DFT results

LiS8 (Cm), external pressure of 4.5 GPa / r2SCAN / lattice constant a 9.963 angstrom / cell length b 7.231 angstrom / cell length c 6.007 angstrom / theoretical density 2.551 g/cm³ / ⟨dNN⟩ 1.943 angstrom / minimum first-shell distance around S 1.875 angstrom
NiRuTi2P2 (I-42d) / BLYP / calculated minimum vertical band gap 0.742 eV
Pt3O8 (R-3), +1% isotropic strain within the (0001) plane / revTPSS / calculated energy band gap 0.00 eV
Al12W2NbTi (Pmmm), uniaxially strained by +1% along [100] / r2SCAN / V/N 15.3 Å3/atom
C52H46O4 (P-1), at 2 GPa / rVV10 / V/N 8.2 Å3/atom [measured: C52H46O4 (P-1) at ambient pressure: volume = 9.51 Å³/atom (100 K, diffraction)]
Ga4As3F3 (Cm) / r2SCAN / theoretical density 5.009 g/cm³ / ⟨dNN⟩ 2.121 angstrom / lattice constant a 13.35 angstrom / cell length b 4.039 angstrom / cell length c 6.896 angstrom / interaxial angle β in the conventional cell 91.48 degrees
GaIn2BAs4 (I-42m) / r2SCAN / V/N 22.8 Å3/atom
RuNiSmGe2 (I-4m2) / PBEsol / C13 81.96 GPa / C33 164.0 GPa / C44 76.80 GPa / largest on-site spin moment 5.558 μ_B / Poisson's ratio (Hill) 0.261 / longitudinal sound speed in the polycrystalline material 4.797 km/s
Al4Ni2IrPt (Pmm2) / r2SCAN / theoretical density 9.870 g/cm³ / ⟨dNN⟩ 2.495 angstrom / lattice constant a 2.933 angstrom / cell length b 4.200 angstrom / cell length c 8.368 angstrom / mean distance between the platinum site and the 14 closest atoms 2.757 angstrom
InScB2N4 (I-42m) / MACE-MPA-0 (machine-learned potential) / C44 37.51 GPa / Poisson's ratio (Hill) 0.372 / longitudinal sound speed in the polycrystalline material 7.764 km/s / aggregate shear-wave velocity VS 3.507 km/s / Debye temperature derived from elastic moduli 550.3 K
Ca2CoNi3 (C2/m), +3.6% uniaxial strain along [010] / PBEsol+DMFT / calculated energy band gap 0.00 eV
La3CuZrS7 (P63), +2.4% biaxial strain in the (10-10) plane / PET-MAD-S 1.6 (machine-learned potential) / V/N 24.5 Å3/atom
BiSbS4 (P-1) / rev-vdW-DF2 / V/N 23.6 Å3/atom
Zr2HfSTe5 (Cm), (001) biaxial strain, ε∥ = +1%, ε⊥ = 0 / HSE06+D3(BJ) / density of electronic states g(E) within roughly 0.2 eV on either side of the Fermi level 0.084 states/eV per atom
Mg2TiO4 (Imma) / r2SCAN / V/N 10.7 Å3/atom
Co6TiGe6 (P6/mmm) / PBEsol / V/N 12.5 Å3/atom
La2GeCl2 (R-3m), +0.8% isotropic strain within the (0001) plane / r2SCAN+D3(BJ) / calculated energy band gap 0.65 eV
AlCu2Zr5 (I4/mmm) / PBEsol / ΔHf -0.22 eV atom⁻¹
AuCu3S2 (R32) / SevenNet-l3i5 (machine-learned potential) / V/N 19.7 Å3/atom
MnRbCsCl4Br2 (I-4m2), with the lattice vectors of CsKMnCl4Br2 / r2SCAN / largest on-site spin moment 3.134 μ_B
C34H28N4 (C2/m), at 3 GPa / rVV10 / calculated minimum vertical band gap 0.888 eV
SeOCl2 (P21/m) / r2SCAN+D3(BJ) (remark: doubtful: two programs disagree under rev-vdW-DF2) / V/N 24.5 Å3/atom
Zn3Hg4MgSe8 (P3m1) / HSE06 / calculated energy band gap 0.83 eV
CuLiNaF6 (P-31c) / OFR2 / net spin moment 0.11 μ_B/atom